Sr3MnN3 (space group Cmcm); hybrid DFT (HSE06); calculated minimum direct band gap 1.72 eV
NiC4O4·4H2O (space group C2/c); hybrid DFT (HSE06); calculated minimum direct band gap 3.48 eV
trititanium pentoxide (space group P2/c); hybrid DFT (HSE06); calculated minimum direct band gap 1.75 eV [experiment: Ti3O5 (C2/m): band gap = 0.3 eV (single crystal, 295 K, onset of optical conductivity from polarized reflectivity)]
Ag2S4SiZn (space group Pc); hybrid DFT (HSE06); calculated minimum direct band gap 3.07 eV; bandgap calculated with spin–orbit coupling (SOC) 2.95 eV [experiment: band gap = 3.28 eV (monoclinic, direct)]